DFT results

## NbRuWTe6 [P-62c, No. 190]
r²SCAN+rVV10 results
remark: the magnetic order is undecided
largest atom-resolved magnetic moment: 0.47 μ_B
saturation magnetisation μ_0M_s: 0.00 T
absolute spin polarisation at the Fermi level: 0.00 %
E(lowest non-FM order) − E(FM): -2 meV per magnetic atom

## Ba7Ir2O12(O2) [C2]
r2SCAN results
largest atom-resolved magnetic moment: 1.14 μ_B
saturation magnetisation μ_0M_s: 0.00 T
E(lowest non-FM order) − E(FM): -25.8 meV per magnetic atom

## PbFe2TeO6 [Cmc21]
r²SCAN+U results
largest atom-resolved magnetic moment: 3.77 μ_B
saturation magnetisation μ_0M_s: 0.00 T
E(lowest non-FM order) − E(FM): -167 meV per magnetic atom

## FeCr2O4 (ferrous chromite) [I41/amd, No. 141]
r²SCAN+U+rVV10 results
largest atom-resolved magnetic moment: 3.31 μ_B
saturation magnetisation μ_0M_s: 0.32 T
E(lowest non-FM order) − E(FM): -40 meV per magnetic atom
observed: FeCr2O4 (spinel, Fd-3m): saturation moment per atom = 0.11 μB

## Cu2MnV3S8 [R-3m, No. 166]
r²SCAN+rVV10 results
largest atom-resolved magnetic moment: 3.39 μ_B
saturation magnetisation μ_0M_s: 0.39 T
absolute spin polarisation at the Fermi level: 99 %
E(lowest non-FM order) − E(FM): 13 meV per magnetic atom

## SrFeAsO [Cmc21]
r2SCAN results
largest atom-resolved magnetic moment: 3.26 μ_B
saturation magnetisation μ_0M_s: 0.00 T
E(lowest non-FM order) − E(FM): -447 meV per magnetic atom

## CrTeI [F-43m, No. 216]
r²SCAN+rVV10 results
largest atom-resolved magnetic moment: 3.25 μ_B
saturation magnetisation μ_0M_s: 0.00 T
E(lowest non-FM order) − E(FM): -12 meV per magnetic atom

## YMn2Co [Cmcm, No. 63]
r2SCAN results
largest atom-resolved magnetic moment: 3.56 μ_B
saturation magnetisation μ_0M_s: 0.00 T
absolute spin polarisation at the Fermi level: 0.00 %
E(lowest non-FM order) − E(FM): -106 meV per magnetic atom

## GdGaO2 [R-3m, No. 166]
r2SCAN results
remark: the magnetic order is undecided
largest atom-resolved magnetic moment: 6.82 μ_B
saturation magnetisation μ_0M_s: 0.00 T
absolute spin polarisation at the Fermi level: 0.00 %
E(lowest non-FM order) − E(FM): -3 meV per magnetic atom

## Cr2InAs3 [Immm, No. 71]
r²SCAN+rVV10 results
remark: the magnetic order is undecided
largest atom-resolved magnetic moment: 3.13 μ_B
saturation magnetisation μ_0M_s: 0.64 T
absolute spin polarisation at the Fermi level: 59 %
E(lowest non-FM order) − E(FM): 3 meV per magnetic atom

## LuMn2Ge2 [I4/mmm, No. 139]
r2SCAN results
largest atom-resolved magnetic moment: 3.37 μ_B
saturation magnetisation μ_0M_s: 0.00 T
absolute spin polarisation at the Fermi level: 0.00 %
E(lowest non-FM order) − E(FM): -35 meV per magnetic atom
observed: ordered moment = 2.32 μB (polycrystal, for Mn, 2 K, neutron powder diffraction)

## Pb2MnO3 [Pmmn, No. 59]
r²SCAN+U+rVV10 results
largest atom-resolved magnetic moment: 4.01 μ_B
saturation magnetisation μ_0M_s: 0.00 T
E(lowest non-FM order) − E(FM): -72 meV per magnetic atom

## CuNiS4 [P21/c]
r2SCAN results
largest atom-resolved magnetic moment: 1.20 μ_B
saturation magnetisation μ_0M_s: 0.00 T
absolute spin polarisation at the Fermi level: 0.00 %
E(lowest non-FM order) − E(FM): -29 meV per magnetic atom

## Li4MgMnN4 [Pmmn]
r²SCANh results
largest atom-resolved magnetic moment: 0.87 μ_B
saturation magnetisation μ_0M_s: 0.00 T
E(lowest non-FM order) − E(FM): -3 meV per magnetic atom

## Ba2Nb2O5 [Cmmm]
r2SCAN results
largest atom-resolved magnetic moment: 0.58 μ_B
saturation magnetisation μ_0M_s: 0.00 T
absolute spin polarisation at the Fermi level: 0.00 %
E(lowest non-FM order) − E(FM): -25 meV per magnetic atom

## Li2Mn2GaTe5 [C2]
r2SCAN results
largest atom-resolved magnetic moment: 4.26 μ_B
saturation magnetisation μ_0M_s: 0.34 T
absolute spin polarisation at the Fermi level: 100 %
E(lowest non-FM order) − E(FM): 30 meV per magnetic atom

## CuCoSc2O5 [P3m1]
r²SCAN+U results
remark: the magnetic order is undecided
largest atom-resolved magnetic moment: 1.73 μ_B
saturation magnetisation μ_0M_s: 0.00 T

## BiCrGeO5 [Fmm2, No. 42]
r²SCAN+U+rVV10 results
largest atom-resolved magnetic moment: 2.11 μ_B
saturation magnetisation μ_0M_s: 0.00 T
E(lowest non-FM order) − E(FM): -24 meV per magnetic atom

## B20 iron monogermanide
r2SCAN results
largest atom-resolved magnetic moment: 2.26 μ_B
saturation magnetisation μ_0M_s: 0.00 T
absolute spin polarisation at the Fermi level: 0.00 %
E(lowest non-FM order) − E(FM): -16 meV per magnetic atom
observed: ordered moment = 1 μB (for Fe), saturation moment per atom = 0.5 μB (cubic B20)

## Ru2VO4F2 [C2/m]
r²SCAN+U results
largest atom-resolved magnetic moment: 2.19 μ_B
saturation magnetisation μ_0M_s: 0.00 T
absolute spin polarisation at the Fermi level: 0.00 %
E(lowest non-FM order) − E(FM): -18 meV per magnetic atom

## NiP2Se7 [C2, No. 5]
r²SCAN+rVV10 results
largest atom-resolved magnetic moment: 1.33 μ_B
saturation magnetisation μ_0M_s: 0.00 T
E(lowest non-FM order) − E(FM): -24 meV per magnetic atom

## Co2Sb2O5 [Pnnm]
r²SCAN+U+rVV10 results
largest atom-resolved magnetic moment: 2.49 μ_B
saturation magnetisation μ_0M_s: 0.00 T
E(lowest non-FM order) − E(FM): -25 meV per magnetic atom

## FeGa3O6 [P-6m2, No. 187]
r²SCAN+rVV10 results
largest atom-resolved magnetic moment: 3.52 μ_B
saturation magnetisation μ_0M_s: 0.00 T
E(lowest non-FM order) − E(FM): -428 meV per magnetic atom

## RbNaCoMnSe3 [C2/c, No. 15]
r2SCAN results
remark: the magnetic order is undecided
largest atom-resolved magnetic moment: 4.19 μ_B
saturation magnetisation μ_0M_s: 0.12 T
E(lowest non-FM order) − E(FM): -140 meV per magnetic atom